Computed values

We ran r2SCAN+rVV10 on La2LiRbS4 (R-3m, no. 166) and found that its volume per atom is 26.5 A^3/atom.

We ran r2SCAN+rVV10 on AgSbSeS (P-1) and found that its volume per atom is 23.8 A^3/atom.

As measured, RbI (Fm-3m) has a volume of 49.21 Å³/atom (diffraction). When rubidium iodide (F-43m, no. 216) is calculated with r²SCAN, the volume per atom is 71.3 A^3/atom.

In experiments on Ag2PS3 (P212121), the volume is 20.21 Å³/atom (diffraction). We ran r2SCAN+D4 on silver hexathiohypodiphosphate (P-1, no. 2) and found that its volume per atom is 20.8 A^3/atom.

When Mg2Pt3Al (P4/mmm) is calculated with r²SCAN, the volume per atom is 15.1 A^3/atom.

We ran PBE on Al2Li13Si3 (P-3m1, no. 164) and found that its volume per atom is 15.2 A^3/atom.

We ran r²SCAN on BeRu2Zr (Fm-3m, no. 225) and found that its volume per atom is 14.2 A^3/atom.

We ran r²SCAN on LiSi2N3 (Cc, no. 9) and found that its volume per atom is 9.5 A^3/atom.